DFT results

| compound | symmetry | case | experiment | method | calculated band gap [eV] |
|---|---|---|---|---|---|
| HgCd4Se4Te | Imm2 | - | - | HSE | 0.96 |
| Hf2N2Se | P63/mmc | - | - | LDA | 0.51 |
| Mo₃Nb₅ | P4/mmm | +1% biaxial strain in the (100) plane | - | LDA | 0.00 |
| Ti2TaGeSi5 | C2 | - | - | HSE | 0.00 |
| CdZn5O6 | Pmm2 | - | - | M08-HX | 5.25 |
| AuCuGe₂Sr | I4̄m2 | +2.25% biaxial strain in the (001) plane, other dimensions held | - | HSE12 | 0.00 |
| FeAl | Imma | at 2 GPa | FeAl (Pm-3m) at ambient pressure: band gap = 0 eV (metallic, no gap) | LDA | 0.00 |
| Ca2SSe | P4/mmm | -1.5% biaxial strain in the (001) plane | - | GGA-PBEsol | 1.92 |
| Si₄Sn₃ | R3̄m | - | - | optPBE-vdW | 0.00 |
| Al₂BP₃ | Imm2 | +2.25% biaxial strain in the (001) plane, other dimensions held | - | DD-r2SCANH | 1.70 |
| Zn2GeSiN4 | I-42m | - | - | HISS+SOC | 4.16 |
| BaSrBiBr | R-3m | - | - | HSE | 2.24 |